First-principles data

Compound	Space group	Theory	Mean atomic volume [Å3/atom]	measured
Mg4Ag2Ga intermetallic	R-3m	r²SCAN	20.0	-
V3Ru4Ge	Pmmm	r²SCAN	13.4	-
Fr2TlF5	P4/mmm	r²SCAN	25.6	-
ordered Ba0.25Ca0.75Au	P4/mmm	r²SCAN	25.7	-
FeRh6B3	Cm	r²SCAN	11.4	-
yttrium niobium iron silicide Y2NbFeSi2	P-4m2	r²SCAN	19.7	-
Al2IrRhCo2Mn2	P-4m2	r²SCAN	12.7	-
palladium aluminum phosphide Pd5AlP	P4/mmm	r²SCAN	14.7	-
NbOTe4Cl4	P-1	r2SCAN+rVV10	28.9	volume 28.48 Å³/atom (200 K, diffraction)
copper cobalt gallium selenide CuCo4GaSe8	F-43m	r²SCAN	18.3	-
LaNiSi2	Cmmm	r²SCAN	18.1	-
rubidium carnallite (RbMgCl3·6H2O)	-	r²SCAN	12.9	-